Computed values

Compound & Symmetry & Case & Theory & Remark & Volume per atom [A^3/atom] & measured \\
\hline
orthorhombic MoTi$_{3}$CN$_{3}$ & Amm2 & - & PBEsol & - & 9.6 & - \\
rhombohedral MnCdIn$_{2}$Cl$_{6}$ & R3 & - & PBEsol & - & 27.7 & - \\
rhombohedral ZrIn$_{2}$PbO$_{6}$ & R32 & - & TPSS & - & 13.7 & - \\
tetragonal WSiO$_{4}$ & P4/mmm & at 5 GPa & PBE & - & 9.0 & - \\
tetragonal Sn$_{4}$PbS$_{5}$ & I4/mmm & - & r2SCAN & - & 24.8 & - \\
orthorhombic Nb$_{2}$AlLiO$_{6}$ & Pmm2 & at 8 GPa & PBEsol & - & 10.7 & - \\
tetragonal BiIn & P4/nmm & - & PBE & - & 31.0 & volume 29.88 Å³/atom (diffraction) \\
orthorhombic WNb$_{2}$Zr$_{3}$N$_{6}$ & Cmmm & - & PBEsol & - & 11.0 & - \\
trigonal SnIn$_{6}$Au$_{2}$ & P-3m1 & (0001) biaxial strain, ε = +2.4% & PBEsol & - & 26.1 & - \\
ZrWO2 & P-6 & - & MACE-MPA-0 (machine-learned potential) & doubtful: it relaxed to a cell whose proportions differ from the given one's by over 8% & 13.1 & - \\
Sn8Se7Te & C2/m & - & r2SCAN & - & 27.9 & - \\
hexagonal ZnSe & - & uniaxial strain ε = +1.6% along [0001] & MACE-MPA-0 (machine-learned potential) & - & 24.0 & unstrained ZnSe (P63mc): volume 22.39 Å³/atom (diffraction) \\
orthorhombic Zn$_{5}$S$_{3}$SeTe & Imm2 & (001) biaxial strain, ε = -0.5% & WC & - & 21.2 & - \\
HfMoN & P3m1 & - & LDA & - & 13.2 & - \\
orthorhombic MoIrO$_{5}$ & Amm2 & - & MACE-MPA-0 (machine-learned potential) & - & 13.6 & - \\
tetragonal ScMg$_{2}$PO$_{2}$ & I4/mmm & at 4 GPa & PBEsol & - & 13.0 & - \\
monoclinic Ge$_{3}$Si & Cm & - & Tersoff (force field) & - & 21.9 & - \\
MoAl3 & I4/mmm & - & r2SCAN & - & 14.9 & MoAl3 (Cm): volume 15.11 Å³/atom (diffraction) \\
rhombohedral GaAlO$_{3}$ & R3c & uniaxial strain ε = -0.5% along [0001] & MACE-MPA-0+D3(BJ) (machine-learned potential) & - & 9.1 & - \\
VSi & Amm2 & - & PBE & - & 13.2 & - \\
monoclinic Sb$_{2}$Ga$_{2}$N$_{3}$As & Cm & - & PET-OMAD-S (machine-learned potential) & - & 18.9 & - \\
trigonal InBAs$_{2}$ & P3m1 & - & PET-OMat-S (machine-learned potential) & - & 21.0 & - \\
tetragonal Al$_{2}$BiLuO$_{6}$ & P4/mmm & - & PBEsol & - & 10.2 & - \\
monoclinic Al$_{2}$GaInSe$_{6}$ & Cm & - & PBEsol & - & 23.6 & - \\
tetragonal AlTiBi$_{2}$O$_{6}$ & P4/mmm & at 6 GPa & PBEsol & - & 11.2 & - \\
trigonal Au$_{3}$CuSn$_{4}$ & P-3m1 & (0001) biaxial strain, ε = -1% & AM05 & - & 21.4 & - \\
rhombohedral PbBrI & R3m & - & rev-vdW-DF2 & - & 39.0 & - \\
monoclinic Nb$_{2}$AsP & Cc & (001) biaxial strain, ε = -1.6% & MACE-MPA-0 (machine-learned potential) & - & 16.2 & - \\
tetragonal SnTi$_{2}$PbO$_{6}$ & P4mm & - & LAK & - & 14.0 & - \\
trigonal Al$_{2}$ScYO$_{6}$ & P-3m1 & - & CHGNet 0.3.0 (machine-learned potential) & - & 11.3 & - \\
B1 ZrN & - & - & LDA & - & 11.5 & volume 11.99 Å³/atom (diffraction) \\
tetragonal NbSeF$_{2}$ & P4/mmm & - & SCAN & - & 20.9 & - \\